Computed values

Calculations on PbHg6Se7 (space group R3m) with PBE+D3 yield a computed band gap of 0.00 eV.
With r2SCAN, we obtain for silver carbonate (space group C2/m) (at 7.5 GPa) (remark: doubtful) a hole mass (harmonic mean over directions) of 1.547 m_e.
Calculations on Ta3Al5 (space group P4/mmm) with PET-OMAD-S (machine-learned potential) yield a volume of 16.0 Å³ per atom.
With optB88-vdW, we obtain for HgZnSSe (space group R3m) a formation energy of -0.58 eV per atom.
With TPSS, we obtain for Ga₅AlN₄As₂ (space group P3m1) (remark: doubtful: it includes the strain energy of another functional's geometry) a formation energy of -0.21 eV per atom.
Calculations on NiFe₂ (space group Fm3̄m) with PET-OMat-S (machine-learned potential) yield a bulk modulus of 121 GPa. Experimentally, NiFe2 (alloy, Fm-3m) has a bulk modulus of 101.6 GPa (298 K, adiabatic).
Calculations on Ca₂TiRuO₆ (space group P4/mmm) with PBEsol yield a volume of 11.4 Å³ per atom.
Calculations on a freestanding sheet of ZrSSe with r2SCAN (remark: doubtful) yield a hole mass (harmonic mean over directions) of 2.937 m_e.
With HSE06, we obtain for Mg₂WGeO₆ (space group R3) a computed band gap of 2.72 eV.
Calculations on Li₂RhGa (space group F4̄3m) with SevenNet-l3i5 (machine-learned potential) (remark: without LO-TO splitting) yield a highest zone-center phonon of 423 cm⁻¹.
With PBE, we obtain for Nb4CN3 (space group Pmm2) (at 9 GPa) a longest distance from Nb to its first shell of neighbours of 2.240 Å and a change in volume of -2.789 %.
With SevenNet-0 (machine-learned potential), we obtain for GaP (space group R-3m) a volume of 21.1 Å³ per atom. In the lab, GaP (F-43m) shows a volume of 20.24 Å³/atom (diffraction).